Computed values

Q: What does r²SCAN give for KCsGe2Br6 (space group Pm, monoclinic) (-1% uniaxial strain along [100])?
A: The lattice parameter a is 6.137 Å, the b-axis length is 7.524 Å, the c is 8.216 Å, the mass per unit volume is 3.636 g/cm3, the mean nearest-neighbour distance is 2.699 Å and the shortest Ge–X distance (X in the first shell) is 2.479 Å.

Task: estimate the r²SCAN result for Ga5CoLu (space group P4/mmm, tetragonal) (-2% uniaxial strain along [001]).
Answer: calculated bandgap energy 0.00 eV
In the lab, unstrained Ga5CoLu (P4/mmm) shows a band gap of 0 eV (a metal, no gap).

Q: What does SevenNet-l3i5 (machine-learned potential) give for ordered Sr0.5Ca0.5H2 (space group Pmn21, orthorhombic)?
A: The VRH shear modulus G is 24.25 GPa, the E_VRH is 61.13 GPa, the Poisson's ratio from the Hill-averaged bulk and shear moduli is 0.261, the longitudinal acoustic velocity (polycrystalline average) is 5.250 km s⁻¹, the transverse acoustic velocity v_T in polycrystalline form is 2.987 km s⁻¹ and the elastic Debye temperature θ_D is 416.0 K.

Q: What does LDA give for GaLiF4 (space group R-3m, rhombohedral) (remark: doubtful: it includes the strain energy of another functional's geometry)?
A: The formation energy is -2.75 eV atom⁻¹.

Q: What does GGA-PBEsol give for NbInC2 (space group P3m1, trigonal) (P3m1 order with 25% unlike pairs)?
A: The average DOS within approximately ±0.4 eV of the Fermi level is 0.336 states/eV per atom and the total energy with respect to the P63mc-ordered phase is 35.07 meV per atom.

Q: What does r²SCAN give for SnTi2Pb3O9 (space group Pm, monoclinic) (+0.75% biaxial strain in the (001) plane)?
A: The harmonic mean of the directional hole effective masses is 0.621 m_e, the E_strain is 1.007 meV per atom and the mean in-plane normal stress in the tension-positive convention is 1.875 GPa.

Q: What does r2SCAN+D3(BJ) give for Ca2SbTaO6 (space group I4/m, tetragonal) (at 6 GPa)?
A: The conduction-band effective mass is 0.58 m_e.

Q: What does WC give for AgNaSe (space group P4/nmm, tetragonal)?
A: The volume is 21.3 Å³ per atom.

Task: estimate the PET-MAD-S 1.6 (machine-learned potential) result for Pb2GaSbO6 (space group P4/mmm).
Answer: bulk modulus B_0 167 GPa

Task: estimate the r2SCAN+D3(BJ) result for antimony(III) sulfide (space group C2/m, monoclinic) (-1.5% biaxial strain in the (001) plane).
Answer: calculated bandgap energy 1.28 eV
As measured, unstrained Sb2S3 (orthorhombic stibnite, Pnma) has a band gap of 1.7 eV (single crystal, optical absorption).

Q: What does GW (G₀W₀@PBE) give for Ruddlesden-Popper distrontium titanate (space group I4/mmm, tetragonal) (+2% biaxial strain in the (110) plane)?
A: The calculated bandgap energy is 3.72 eV.
In experiments on unstrained Sr2TiO4 (I4/mmm), the band gap is 3.52 eV (powder, 295 K, diffuse reflectance).

Q: What does PET-OMAD-S (machine-learned potential) give for SnSi4C3Ge2 (space group P3m1, trigonal) (remark: doubtful: it includes the strain energy of another functional's geometry)?
A: The formation energy is 0.10 eV atom⁻¹.

Q: What does SCAN give for Al3In2Sc3N8 (space group Cm, monoclinic) (+1.5% biaxial strain in the (010) plane)?
A: The harmonic mean of the directional hole effective masses is 0.520 m_e.

Task: estimate the GGA-PBE result for AlInAsSb (space group R3m, rhombohedral) (-3.6% biaxial strain in the (0001) plane).
Answer: volume 28.3 Å³ per atom

Task: estimate the GGA-PBE result for titanium orthosilicate (space group I41md, tetragonal) (+0.75% biaxial strain in the (100) plane).
Answer: harmonic mean of the directional hole effective masses 1.645 m_e, E_strain 1.842 meV per atom and mean in-plane normal stress in the tension-positive convention 4.294 GPa

Q: What does r²SCAN give for B1 lead monoselenide?
A: The volume is 29.5 Å³ per atom.
When it is measured, the volume is 28.45 Å³/atom (120 K, diffraction).